(001) Sb1 Se6 Sn3 surface (P21/m, monoclinic); r²SCAN+rVV10; surface energy γ 0.24 J/m^2
Ba9Y2Si6O24 (R-3); r2SCAN; bulk modulus B 80 GPa
Nb1 O4 Ru1 (I41md, tetragonal); r2SCAN; bulk modulus B 249 GPa
(100) S1 Si4 Te1 surface (P21/m, monoclinic); r²SCAN+rVV10; surface energy γ 0.19 J/m^2
Mg1 O1 Sc2 (R-3m, rhombohedral); r2SCAN; formation enthalpy -1.58 eV atom⁻¹
Ag1 Ga1 S1 Te1 (Cc, monoclinic), P substitutional on S; the study of a defect (r²SCAN+rVV10, along one configuration coordinate); width of the acceptor-related luminescence band at room temperature 0.18 eV
leucite-type KGaSi2O6; r²SCAN+rVV10; magnetization M 0.00 μ_B/atom
Nb2Cu3Ga (P63/mmc), (0001) surface; r2SCAN; surface energy γ 1.95 J/m^2
alpha2-Ti3Al; PBEsol; average formation energy E_f for a vacancy set 2.49 eV
Be2SnSiP4 (I-4); the study of doping limits (r²SCAN, against HSE06's band edges); n-type doping limit below the conduction band minimum -0.001 eV; p-type doping limit above the VBM -0.05 eV
Hg1 K2 O2 (I4/mmm, tetragonal); HSE06; calculated lowest direct bandgap 3.71 eV; calculated band gap in the presence of spin-orbit coupling 3.35 eV
Hf4 N6 Th1 (Cmcm, orthorhombic); r2SCAN; volume 12.7 Å3/atom
Ag3 Li3 Sn1 (P63/m, hexagonal); r²SCAN+rVV10; formation enthalpy -0.23 eV atom⁻¹
Ni2HfSb (P63/mmc), (10-11) surface, no spin; r2SCAN; vacuum work function 4.04 eV
Cu1 In1 S3 Sn1 (Cmc21, orthorhombic); HSE06+D3; magnetization M 0.00 μ_B/atom
Cu2 Ga2 S3 Se1 (C2, monoclinic); the study of doping limits (r²SCAN, against HSE06's band edges); n-type doping limit below the conduction band minimum 0.632 eV; p-type doping limit above the VBM -0.27 eV
Hg2 Zr1 (I4/mmm, tetragonal); r2SCAN; crystal density 12.76 g/cc; energy relative to competing phases 11 meV per atom; cohesive energy E_c 2.36 eV atom⁻¹; electronic DOS g(E_F) 0.54 per eV per atom
(010) Ge2 Ni3 Ru1 surface (Pmc21, orthorhombic), no spin; r2SCAN; surface energy γ 1.81 J/m^2
alpha-Y2Si2O7 (P-1, triclinic), Mg interstitial defect; r²SCAN, against HSE06's band edges; donor level below the CBM 1.08 eV; depth of the defect's deepest level from the nearer band edge 1.08 eV
Hg24 Rh1 Se32 Zn7 (I-42m, tetragonal); r²SCAN+rVV10; modulus of rigidity 15 GPa; E 42 GPa
Br1 La2 N1 (P63/mmc, hexagonal); r2SCAN; surface energy for the energetically favored orientation and termination 0.55 J/m^2
Be2 Ge1 N4 Si1 (I-4, tetragonal), Sb substitutional on Ge; r²SCAN, against HSE06's band edges; donor level below the CBM 1.03 eV; depth of the defect's deepest level from the nearer band edge 1.03 eV
(321) Pd1 Ta3 surface (Pm-3n, cubic); r2SCAN; vacuum work function 4.04 eV
Ca16TiGe15N32 (I-4); r²SCANh; magnetization M 0.00 μ_B/atom
Ca1 La1 Nb1 O6 Sr1 (Pc, monoclinic); r2SCAN; magnetization M 0.00 μ_B/atom
Bi2 Pb3 Se6 (R-3m, rhombohedral), neutral Se vacancy, Se-rich; HSE06+D3; defect formation energy 2.21 eV
Ni7Sn (P-6m2), (10-10) surface; r2SCAN; surface energy γ 1.59 J/m^2
Sc2Ni3P4 (P-4m2), (103) surface; r2SCAN; molecular H2 adsorption energy (DFT, r2SCAN) -0.32 eV
ZrAsTe (Immm); r²SCAN+rVV10; bulk modulus B 71 GPa
Al2 C1 N1 O1 Sc1 (R-3m, rhombohedral); r2SCAN; magnetization M 0.00 μ_B/atom
MnNiSi (Pnma); r²SCAN+rVV10; crystal density 6.62 g/cc; energy relative to competing phases -70 meV per atom; cohesive energy E_c 4.94 eV atom⁻¹; electronic DOS g(E_F) 0.22 per eV per atom
NaAl(AsO4)F (C2/c); r2SCAN; volume 11.1 Å3/atom [experiment: volume = 10.93 Å³/atom (diffraction)]